DFT results

## yttrium fluoride (YF3) (Pm-3m, #221)
r2SCAN results
maximum phonon frequency: 590 cm-1
highest LO phonon frequency at Γ: 568 cm-1
centroid of the phonon DOS: 228 cm-1
equivalent Debye temperature for the first phonon frequency moment: 438 K
max. phononic bandgap width: 114 cm-1
ZPE: 42.4 meV atom⁻¹

## TiP2Se6 (R3, #146)
r2SCAN+rVV10 results
maximum phonon frequency: 516 cm-1
centroid of the phonon DOS: 200 cm-1
equivalent Debye temperature for the first phonon frequency moment: 384 K
max. phononic bandgap width: 86 cm-1
ZPE: 37.2 meV atom⁻¹
specific heat c_v at 298 K: 0.347 J/g·K

## BiCrO4F (C2/m, #12)
r2SCAN results
maximum phonon frequency: 1043 cm-1
highest LO phonon frequency at Γ: 1043 cm-1
centroid of the phonon DOS: 345 cm-1
equivalent Debye temperature for the first phonon frequency moment: 661 K
max. phononic bandgap width: 341 cm-1
ZPE: 64.1 meV atom⁻¹

## 2-manganese tetraphosphide
r2SCAN results
maximum phonon frequency: 555 cm-1
centroid of the phonon DOS: 343 cm-1
equivalent Debye temperature for the first phonon frequency moment: 657 K
max. phononic bandgap width: 15 cm-1
ZPE: 63.7 meV atom⁻¹
specific heat c_v at 298 K: 0.552 J/g·K

## cubic hafnium pyrovanadate (Pa-3, #205)
r2SCAN results
maximum phonon frequency: 1056 cm-1
centroid of the phonon DOS: 389 cm-1
equivalent Debye temperature for the first phonon frequency moment: 747 K
max. phononic bandgap width: 229 cm-1
ZPE: 72.4 meV atom⁻¹
specific heat c_v at 298 K: 0.468 J/g·K

## YInSe3 (P3m1, #156)
r2SCAN+rVV10 results
maximum phonon frequency: 266 cm-1
highest LO phonon frequency at Γ: 266 cm-1
centroid of the phonon DOS: 137 cm-1
equivalent Debye temperature for the first phonon frequency moment: 263 K
max. phononic bandgap width: 23 cm-1
ZPE: 25.5 meV atom⁻¹

## K3NpO4(O2) (P2_1/c, #14)
r2SCAN results
maximum phonon frequency: 887 cm-1
centroid of the phonon DOS: 276 cm-1
equivalent Debye temperature for the first phonon frequency moment: 529 K
max. phononic bandgap width: 90 cm-1
ZPE: 51.3 meV atom⁻¹
specific heat c_v at 298 K: 0.463 J/g·K

## SrAg2InF8 (P-1, #2)
r2SCAN results
remark: has imaginary modes; may be too low, without LO-TO splitting
maximum phonon frequency: 464 cm-1

## Na2CaVO(PO4)2 (Pnma, #62)
r2SCAN+U results
maximum phonon frequency: 1152 cm-1
highest LO phonon frequency at Γ: 1152 cm-1
centroid of the phonon DOS: 448 cm-1
equivalent Debye temperature for the first phonon frequency moment: 860 K
max. phononic bandgap width: 254 cm-1
ZPE: 83.4 meV atom⁻¹

## Sr3PbNiO6 (R-3c, #167)
r2SCAN+U results
maximum phonon frequency: 539 cm-1
centroid of the phonon DOS: 268 cm-1
equivalent Debye temperature for the first phonon frequency moment: 514 K
max. phononic bandgap width: 0 cm-1
ZPE: 49.8 meV atom⁻¹
specific heat c_v at 298 K: 0.375 J/g·K

## Ca2Ge7O16 (P-4b2, #117)
r2SCAN results
maximum phonon frequency: 884 cm-1
highest LO phonon frequency at Γ: 882 cm-1
centroid of the phonon DOS: 418 cm-1
equivalent Debye temperature for the first phonon frequency moment: 802 K
max. phononic bandgap width: 78 cm-1
ZPE: 77.7 meV atom⁻¹

## ZnSb2O4 (P42/mbc)
r2SCAN results
maximum phonon frequency: 740 cm-1
centroid of the phonon DOS: 306 cm-1
equivalent Debye temperature for the first phonon frequency moment: 587 K
max. phononic bandgap width: 52 cm-1
ZPE: 56.9 meV atom⁻¹
specific heat c_v at 298 K: 0.377 J/g·K

## Cu2Mn3O8 (C2/m, #12)
r2SCAN+U results
maximum phonon frequency: 707 cm-1
highest LO phonon frequency at Γ: 700 cm-1
centroid of the phonon DOS: 403 cm-1
equivalent Debye temperature for the first phonon frequency moment: 774 K
max. phononic bandgap width: 0 cm-1
ZPE: 75.0 meV atom⁻¹

## paracostibite (cobalt antimony sulfide)
r2SCAN results
maximum phonon frequency: 367 cm-1
highest LO phonon frequency at Γ: 367 cm-1
centroid of the phonon DOS: 231 cm-1
equivalent Debye temperature for the first phonon frequency moment: 442 K
max. phononic bandgap width: 28 cm-1
ZPE: 42.9 meV atom⁻¹
experiment: Debye temperature 426 K (orthorhombic Pbca, single crystal, calorimetric, heat capacity)

## Sr2PdSn2O8 (C2/m, #12)
r2SCAN results
maximum phonon frequency: 658 cm-1
highest LO phonon frequency at Γ: 658 cm-1
centroid of the phonon DOS: 346 cm-1
equivalent Debye temperature for the first phonon frequency moment: 664 K
max. phononic bandgap width: 0 cm-1
ZPE: 64.4 meV atom⁻¹

## La2MgNiO6 (R-3, #148)
r2SCAN+U results
maximum phonon frequency: 710 cm-1
centroid of the phonon DOS: 346 cm-1
equivalent Debye temperature for the first phonon frequency moment: 664 K
max. phononic bandgap width: 60 cm-1
ZPE: 64.3 meV atom⁻¹
specific heat c_v at 298 K: 0.423 J/g·K

## CuSiAsS (R3m, #160)
r2SCAN results
maximum phonon frequency: 579 cm-1
highest LO phonon frequency at Γ: 577 cm-1
centroid of the phonon DOS: 236 cm-1
equivalent Debye temperature for the first phonon frequency moment: 453 K
max. phononic bandgap width: 122 cm-1
ZPE: 43.9 meV atom⁻¹

## CsRbWS4 (P2_1/m, #11)
r2SCAN+rVV10 results
maximum phonon frequency: 494 cm-1
highest LO phonon frequency at Γ: 494 cm-1
centroid of the phonon DOS: 173 cm-1
equivalent Debye temperature for the first phonon frequency moment: 332 K
max. phononic bandgap width: 249 cm-1
ZPE: 32.2 meV atom⁻¹

## CaGeF6 (R-3, #148)
r2SCAN results
maximum phonon frequency: 684 cm-1
highest LO phonon frequency at Γ: 684 cm-1
centroid of the phonon DOS: 308 cm-1
equivalent Debye temperature for the first phonon frequency moment: 591 K
max. phononic bandgap width: 80 cm-1
ZPE: 57.3 meV atom⁻¹

## rock-salt lead telluride
r2SCAN+rVV10 results
maximum phonon frequency: 124 cm-1
highest LO phonon frequency at Γ: 118 cm-1
centroid of the phonon DOS: 69 cm-1
equivalent Debye temperature for the first phonon frequency moment: 132 K
max. phononic bandgap width: 0 cm-1
ZPE: 12.8 meV atom⁻¹
experiment: zone-centre LO phonon 114 cm⁻¹ (temperature-independent, neutron scattering and tunneling), Debye temperature 125 K (cubic, single crystal)

## Mg3Mn2O8 (Cmce, #64)
r2SCAN+U results
maximum phonon frequency: 909 cm-1
highest LO phonon frequency at Γ: 902 cm-1
centroid of the phonon DOS: 406 cm-1
equivalent Debye temperature for the first phonon frequency moment: 778 K
max. phononic bandgap width: 124 cm-1
ZPE: 75.5 meV atom⁻¹

## zinc-blende boron phosphide
r2SCAN results
maximum phonon frequency: 822 cm-1
highest LO phonon frequency at Γ: 822 cm-1
centroid of the phonon DOS: 551 cm-1
equivalent Debye temperature for the first phonon frequency moment: 1057 K
max. phononic bandgap width: 133 cm-1
ZPE: 102.5 meV atom⁻¹
experiment: zone-centre LO phonon 828.9 cm⁻¹ (zincblende, 298 K, Raman scattering), Debye temperature 985 K

## Cu2AuAsSe4 (I-42m, #121)
r2SCAN results
remark: may be too low, without LO-TO splitting
maximum phonon frequency: 233 cm-1

## Na2MnTiS4 (P2/m, #10)
r2SCAN results
remark: may be too low, without LO-TO splitting
maximum phonon frequency: 359 cm-1

## pentaniobium trisilicide (Nb5Si3) (I4/mcm, #140)
r2SCAN results
maximum phonon frequency: 415 cm-1
centroid of the phonon DOS: 237 cm-1
equivalent Debye temperature for the first phonon frequency moment: 455 K
max. phononic bandgap width: 0 cm-1
ZPE: 44.1 meV atom⁻¹
specific heat c_v at 298 K: 0.322 J/g·K

## SbOSe (C2)
r2SCAN+rVV10 results
maximum phonon frequency: 665 cm-1
highest LO phonon frequency at Γ: 665 cm-1

## sodium stannate (Na2SnO3) (C2/c, #15)
r2SCAN results
maximum phonon frequency: 605 cm-1
highest LO phonon frequency at Γ: 605 cm-1
centroid of the phonon DOS: 320 cm-1
equivalent Debye temperature for the first phonon frequency moment: 614 K
max. phononic bandgap width: 0 cm-1
ZPE: 59.5 meV atom⁻¹

## Ag2HgGeTeSe3 (Cm, #8)
r2SCAN+rVV10 results
remark: may be too low, without LO-TO splitting
maximum phonon frequency: 276 cm-1

## filled skutterudite CeOs4P12
r2SCAN results
remark: may be too low, without LO-TO splitting
maximum phonon frequency: 510 cm-1

## o-triiron boride
r2SCAN results
maximum phonon frequency: 621 cm-1
centroid of the phonon DOS: 299 cm-1
equivalent Debye temperature for the first phonon frequency moment: 573 K
max. phononic bandgap width: 112 cm-1
ZPE: 55.6 meV atom⁻¹
specific heat c_v at 298 K: 0.463 J/g·K

## L10 MnPd (P4/mmm, #123)
r2SCAN results
maximum phonon frequency: 242 cm-1
centroid of the phonon DOS: 163 cm-1
equivalent Debye temperature for the first phonon frequency moment: 312 K
max. phononic bandgap width: 0 cm-1
ZPE: 30.2 meV atom⁻¹
specific heat c_v at 298 K: 0.293 J/g·K

## Y2CrSbO7 (Imma, #74)
r2SCAN+U results
maximum phonon frequency: 805 cm-1
centroid of the phonon DOS: 371 cm-1
equivalent Debye temperature for the first phonon frequency moment: 712 K
max. phononic bandgap width: 12 cm-1
ZPE: 69.0 meV atom⁻¹
specific heat c_v at 298 K: 0.446 J/g·K